Simulation summary

Task: estimate the r2SCAN result for CrTiO4 (Cmmm).
Answer: volume 10.0 Å³/atom

Task: estimate the r2SCAN result for Y4RuGa12 (Im-3m).
Answer: density 6.82 g/cm³, energy above competing phases 30 meV/atom, cohesive energy 3.96 eV/atom and states at Fermi level 0.43 per eV per atom

Q: What does r2SCAN give for CdVO3 (Pnma)?
A: The density is 5.23 g/cm³, the energy above competing phases is -2 meV/atom and the cohesive energy is 4.98 eV/atom.

Task: estimate the r2SCAN result for lanarkite-type Pb2MoO5.
Answer: density 7.01 g/cm³, energy above competing phases -4 meV/atom and cohesive energy 4.98 eV/atom
In experiments on it, the density is 7.1 g/cm³ (single crystal).

Task: estimate the r2SCAN result for the (104) PrMnCoSi2 surface (I-4m2).
Answer: surface energy 1.52 J/m2

Q: What does HSE06 give for YAgHg2F8 (I-4m2)?
A: The calculated band gap is 2.39 eV.

Task: estimate the r2SCAN+rVV10 result for Bi4InTe7 (P-3m1).
Answer: ratio of the density of states at the Fermi level to its mean on the emptier side 0.87 and mean density of states on the emptier side 0.38 per eV per atom

Task: estimate the r2SCAN result for SmVSb3 (Pbcm) (spin-restricted).
Answer: volume 24.4 Å³/atom

Q: What does GW (G0W0 from HSE06) give for RbCu2I3 (Cmcm)?
A: The calculated band gap is 3.95 eV.

Q: What does r2SCAN give for the (114) ordered MgTe0.75Se0.25 surface (P-4m2)?
A: The ionization potential is 6.11 eV.

Task: estimate the r2SCAN result for the (110) surface of NdNi2Bi2 (P4/nmm) (no spin).
Answer: work function 3.73 eV

Q: What does r2SCAN give for AlSb?
A: The volume is 29.5 Å³/atom.
Experimentally, AlSb (F-43m) has a volume of 28.86 Å³/atom (diffraction).

Task: estimate the diffusion Monte Carlo on cohesion (with LDA's fixed nodes) result for CaSbS2Br (C2/m).
Answer: cohesive energy by diffusion Monte Carlo 3.70 eV per atom

Task: estimate the r2SCAN result for La2Mn3CuGe4 (P-4m2).
Answer: shear modulus 55 GPa and Young's modulus 136 GPa

Q: What does r2SCAN give for the (110) surface of TiCo7 (Fm-3m)?
A: The work function is 4.43 eV.

Q: What does r2SCAN+DMFT at 600 K give for Ti2ZnN (P63/mmc) (double counting: following, bands: r2scan, kelvin: 600)?
A: The magnetic ions' share of the states at the poorer edge of the gap by DMFT, taken as 0 if there is no gap or a wide band sets it is 0.00 %.